Computed values

PBE+D3(BJ) gives a rhombohedral Sb(0001) slab (7.4 Å film) (remark: doubtful) a DOS near E$_F$ (about ±0.2 eV) of 0.094 states/eV per atom. HSE06@PBE predicts that a freestanding sheet of In$_2$SeS (R3m) (2 layers) has a computed E$_{gap}$ of 1.9 eV. r2SCAN predicts that an In$_2$AlAsSb$_2$(11-20) slab (P3m1) (6.7 Å film) has a valence band maximum below the vacuum level of 5.1 eV. PBEsol gives a BaSnO$_2$(010) slab (P2$_1$/c) (5.5 Å film) an average nearest-neighbour interatomic distance of 2.183 Å, an extent of the slab's atomic coordinates along the surface normal of 2.802 Å and a smallest interatomic separation of 2.060 Å. PBEsol gives InGaAlAs$_3$ (P3m1) a formation energy of -0.3 eV atom⁻¹. HSE06 predicts that a cubic GaSb(110) slab (8.6 Å film) has an electron affinity of 3.7 eV. Measurements on it find an electron affinity of 4.06 eV (single crystal, (110) face, photoelectric threshold minus gap). PBEsol gives an InGa$_3$N$_4$(010) slab (Cm) (4.9 Å film) a valence band maximum below the vacuum level of 5.5 eV. LDA gives P substituting for Se in trigonal Se (P3221) (11.1% P) a computed energy gap between occupied and unoccupied states of 0.000 eV. PBE gives wurtzite CdS an atomic volume of 26 A^3/atom. As measured, it has a volume of 25.12 Å³/atom (diffraction). vdW-DF2 gives the neutral lithium interstitial (Li$_\text{i}$) in In$_6$Ga$_2$PAs$_7$ (Pm) (32-atom cell, from the pure elements) (remark: doubtful: it includes the strain energy of another functional's geometry) a formation energy E$_f$ of 0.2 eV. PET-OMat-S (machine-learned potential) gives the (100) surface of TaWMo (Fmm2) (6.4 Å film) a surface energy per unit area of 3.4 J/m². PBE predicts that Ga$_3$Al$_3$N$_5$As (Cm) has a length of lattice vector a of 12.33 Å, a unit-cell parameter b of 3.298 Å, a lattice parameter c of 7.877 Å and a β (conventional cell) of 105.7 °. HSE06@PBE predicts that a HfZrO$_4$(110) slab (I4$_1$/a) (7.2 Å film) has a computed minimum vertical band gap of 5.577 eV. r2SCAN gives a freestanding sheet of Hf$_2$Zr$_2$S$_5$Se$_3$ (Cm) (1 layer) a valence band maximum below the vacuum level of 6.2 eV. PBE predicts that Mg$_2$CdZnO$_4$ (R3m) has a hole effective mass (harmonic mean over directions) of 1.172 m0, a modulus of rigidity (Hill average) of 70.80 GPa, a Young's modulus E in the Hill approximation of 182.9 GPa, a second-order elastic constant C$_{11}$ of 247.2 GPa and a second-order elastic constant C$_{12}$ of 97.59 GPa. PBEsol gives a neutral zinc-on-silicon antisite defect (Zn$_\text{Si}$) in CdZnSiO$_4$ (I2$_1$2$_1$2$_1$) (28-atom cell) a total spin moment per cell of 2 μB and a max. atomic spin moment m$_s$ of 0.316 μB. r2SCAN+SOC predicts that a TaRe(100) slab (Cmmm) (6.3 Å film) has an electron work function of 4.0 eV. PET-OMAD-S (machine-learned potential) predicts that a RuCuAl$_4$(101) slab (P4/mmm) (10.0 Å film) has a surface energy per unit area of 1.2 J/m². AM05 predicts that a (001) surface slab of ZrGeO$_4$ (about 10 Å thick, with S for the outermost O) has a computed minimum vertical band gap of 1.503 eV. r2SCAN gives KO$_3$Cl phase II (R3m) a computed minimum vertical band gap of 5.530 eV. As measured, KO3Cl (P21/m) has a band gap of 8.0 eV (reflection and photoemission yield spectra). PBE gives a PtCu$_2$(100) slab (C2/m) (15.8 Å film) a surface energy per unit area of 1.7 J/m². PET-OMAD-S (machine-learned potential) predicts that Bi substituting for Se (site 3 of 3) in Pt3SSe3Te2 (P3m1) (1 in 12) (remark: doubtful: it includes the strain energy of another functional's geometry) has a substitution energy of 0.4 eV. PET-OMat-S (machine-learned potential) gives Al$_4$AsP$_3$ (P-43m) a modulus of rigidity (Hill average) of 44.98 GPa, a Young's modulus E in the Hill approximation of 113.4 GPa, a largest normal-mode wavenumber at the simulation cell's Brillouin-zone center of 415.5 cm⁻¹, a mixing energy relative to AlP and AlAs in the F-43m structure of 4.954 meV/atom, a Poisson's ratio from the Hill-averaged bulk and shear moduli of 0.260 and a theoretical Vickers hardness (H$_v$, empirical model) of 6.792 GPa. MACE-MPA-0+D3(BJ) (machine-learned potential) predicts that a sheet of WMoSe3Te (P2/m) (1 layer) has a cleavage energy E$_{cl}$ of 0.5 J/m². LDA gives SnPbGe2Se4 (Pm) a bulk modulus B of 41 GPa. PBEsol predicts that Al$_6$Sb$_2$PAs$_3$ (P31m) (remark: doubtful) has a low-frequency dielectric constant of 12. vdW-DF-cx gives Cu2O (Pn-3m) a computed minimum vertical band gap of 0.468 eV. In the lab, it shows a band gap of 2.0 eV (0 K). HSE06@PBE gives an InGaN$_2$(100) slab (Pmn2$_1$) (8.5 Å film) a computed minimum vertical band gap of 1.695 eV. Experiment gives In0.5Ga0.5N (alloy, wurtzite, P63mc) a band gap of 1.75 eV (film, 295 K, optical absorption). PBE predicts that YTaO$_4$ (I-4m2) has a hole effective mass (harmonic mean over directions) of 2.919 m0. LDA gives tellurium incorporated on the bromine sublattice (Te$_\text{Br}$) in a sheet of NiBr$_2$ (1 in 24) a total spin moment per cell of 23 μB and a max. atomic spin moment m$_s$ of 1.305 μB. LDA gives BiSbS$_3$ (C2/m) (remark: doubtful: the gap is so narrow that the bands may be crossed or inverted) a computed E$_{gap}$ of 0.0 eV. SevenNet-l3i5 (machine-learned potential) gives oxygen incorporated on the nitrogen sublattice (O$_\text{N}$) in Re$_2$N (P6$_3$/mmc) (1 in 8) a substitution energy of -0.2 eV.